Calculated properties

With MACE-MPA-0 (machine-learned potential), we obtain for LuYO₃ (#194) a V/N of 15 Å³/atom.
With PBE+D4, we obtain for InAlSb2 (I-42d) a V/N of 32 Å³/atom.
Calculations on MgSnS₂ (#99) (under an applied pressure of 1 GPa) with rev-vdW-DF2 yield a volume change of -4.337 %.
With PBEsol, we obtain for Ga3AlAs4 (Pm) (-2% biaxial strain in the (001) plane) a longest Ga–neighbour distance in the first coordination sphere of 2.467 Å and a lattice strain perpendicular to the (001) planes of 0.924 %.
Calculations on PbMgO₂ (#99) with rev-vdW-DF2 yield an E_f of -1.9 eV atom⁻¹.
With LDA, we obtain for α-tin(II) diphosphate (#14) ((001) biaxial strain, ε = -1.5%) a calculated lowest direct band-gap energy E_dir of 3.146 eV.
With PBE, we obtain for ZnMgO₂ (#166) (-1% uniaxial deformation along [11̄00]) an elastic strain energy of 0.865 meV per atom and a uniaxial stress σ (positive in tension) of -2.710 GPa.
With GFN1-xTB (tight binding), we obtain for Ga₅P₂As₃ (#44) (+2% uniaxial deformation along [010]) an elastic strain energy of 2.504 meV per atom and a uniaxial stress σ (positive in tension) of 1.694 GPa.
Calculations on a freestanding sheet of ZrHfS₄ with r2SCAN+rVV10 yield a directional harmonic mean hole mass ⟨1/mh*⟩⁻¹ of 0.265 m_e.
Calculations on Hf2P3I3 (Pm) with RPBE (remark: doubtful: it includes the strain energy of another functional's geometry) yield an E_f of -0.3 eV atom⁻¹.
With r2SCAN, we obtain for hcp Li (P63/mmc) a V/N of 21 Å³/atom. As measured, it has a volume of 21.34 Å³/atom (78 K, diffraction).
With GFN1-xTB (tight binding), we obtain for PbSi7C8 (P3m1) a V/N of 12 Å³/atom.